MgLaCu2 (space group Fm-3m) / hybrid DFT (HSE06) / density of states N(E) averaged over approximately EF ± 0.2 eV 0.769 states/eV per atom / ⟨vF⟩ 4.685 10⁵ m/s
Ti3GaC (space group Cmcm) / DFT (r2SCAN) / volume per atom 14.0 Å³/atom
SnSi7 (space group Pmm2) / DFT (r2SCAN) / bulk modulus 87 GPa
FeGa2S4 (iron thiogallate) (space group P-42m), on the lattice of FeGa2Se4 / optB88-vdW / calculated band gap 0.00 eV
Ru5Ga (space group Cmmm), on the lattice of Fe5Ga / DFT (PBEsol) / density of states N(E) averaged over approximately EF ± 0.2 eV 0.888 states/eV per atom
Mo4STe7 (space group P3m1), -1% uniaxial strain along [0001] / rVV10 / volume per atom 25.2 Å³/atom
Ga5As4Sb (space group Imm2), on the lattice of Al5As4Sb / hybrid DFT (HSE06) / calculated band gap 0.84 eV
FrRb2TaO4 (space group I-42m) / hybrid DFT (HSE06) / density ρ 5.436 g/cm³ / nearest-neighbor distance averaged over all atoms 2.286 Å / lattice constant a 6.824 Å / cell length c 8.380 Å / average nearest-neighbor distance at the 4-coordinate Rb site 2.773 Å
SiGe (space group P-3m1), -1.5% biaxial strain in the (0001) plane / WC / volume per atom 20.9 Å³/atom
Heusler MnCo2Sn, -1.5% biaxial strain in the (001) plane / PET-OMat-S (machine-learned potential) / elastic strain energy 4.236 meV/atom / average in-plane normal stress (+ tensile, − compressive) -3.322 GPa
Li2ZnSnSe2Te2 (space group C2) / DFT (r2SCAN) / lowest ω_opt(Γ) (< 0 if imaginary) 57.94 1/cm
Hf2SnS6 (space group P-3m1) / rVV10 / ΔEf -1.30 eV per atom
CaHfSe3 (space group P-1) / hybrid DFT (HSE06) / volume per atom 27.5 Å³/atom
CaGa4 (space group I4/mmm), on the lattice of BaGa4 / MS-B86bl / density of states N(E) averaged over approximately EF ± 0.2 eV 0.305 states/eV per atom
CaZnHgF6 (space group Imm2) / PBEsol+D3(BJ) / calculated band gap 2.60 eV
CsCl-type iron monosilicide, +1% biaxial strain in the (110) plane / DFT (r2SCAN) (remark: doubtful) / ⟨vF⟩ 1.514 10⁵ m/s
TaVW2 (space group Imm2) / DFT (r2SCAN) / electrical resistivity at 300 K 10.4 micro-ohm cm
Nb2CrMn (space group Fm-3m) / HSEsol (remark: doubtful: a missing or small moment may come from starting with too little spin, or none) / density of states N(E) averaged over approximately EF ± 0.2 eV 0.680 states/eV per atom
CdHgZn5S7 (space group R3m) / MACE-MPA-0+D3(BJ) (machine-learned potential) / volume per atom 21.1 Å³/atom
LiHS (lithium bisulfide) (space group Ama2) / optPBE-vdW / volume per atom 15.9 Å³/atom; vs experimental value: volume = 15.90 Å³/atom (diffraction)
LaFBr2 (space group P63/mmc), -1.5% uniaxial strain along [11-20] / PBEsol+D3(BJ) (remark: doubtful: it relaxed to a cell whose proportions differ from the given one's by over 8%; without LO-TO splitting) / highest optical phonon frequency at Γ 363 1/cm
KSbS (space group P21/m) / DFT (r2SCAN) / volume per atom 35.2 Å³/atom
1T-tantalum(IV) selenide, -0.8% uniaxial strain along [11-20] / r2SCAN+D3(BJ) / density of states N(E) averaged over approximately EF ± 0.2 eV 0.500 states/eV per atom / ⟨vF⟩ 5.392 10⁵ m/s / elastic strain energy 0.582 meV/atom / uniaxial stress (tension positive) -1.123 GPa
RhSn2 (space group I4/mcm), +1% biaxial strain in the (001) plane / DFT (r2SCAN) / lattice constant a 6.499 Å / cell length c 5.669 Å / density ρ 9.441 g/cm³ / nearest-neighbor distance averaged over all atoms 2.817 Å / d_min(Rh–first shell) 2.817 Å / maximum first-shell bond length around rhodium 2.834 Å; vs experimental value: unstrained RhSn2 (CoGe2 type): density = 9.39 g/cm³ (low-temperature form); unstrained RhSn2 (CuAl2 type, I4/mcm): a = 6.398, c = 5.643 Å (quenched from above 500 C)
Pb2SeTe (space group P4/nmm), +0.8% biaxial strain in the (001) plane / hybrid DFT (HSE06) / calculated band gap 0.87 eV; vs experimental value: unstrained PbSe0.5Te0.5 (alloy, Fm-3m): band gap = 0.3 eV (300 K, optical gap)
Rb2NaLiS2 (space group P-4m2) / DD-PBE0 / calculated band gap 4.57 eV
Fr6Se2IBr (space group P-6m2), -2% biaxial strain in the (0001) plane / DFT (r2SCAN) (remark: without LO-TO splitting) / highest optical phonon frequency at Γ 143 1/cm
TiWCN (space group Pmn21) / DFT (r2SCAN) / density of states N(E) averaged over approximately EF ± 0.2 eV 0.746 states/eV per atom
SnGe3S2Se6 (space group Pm) / HSE06+D3(BJ) / volume per atom 21.7 Å³/atom
Cd4SeTe3 (space group Pm), -1% biaxial strain in the (001) plane / DFT (PBEsol) / lowest ω_opt(Γ) (< 0 if imaginary) 25.04 1/cm
Y2ScAlO6 (space group C2/m) / OFR2 / volume per atom 11.2 Å³/atom
Al2Se2Te (space group I41md), -1.5% uniaxial strain along [100] / HLE17 / calculated band gap 2.97 eV